Calculated properties

Bi₂Te₃ in R-3m; SevenNet-0+D3(BJ) (machine-learned potential); atomic volume: 33.5 Å³/atom; vs observed: volume 33.95 Å³/atom (diffraction)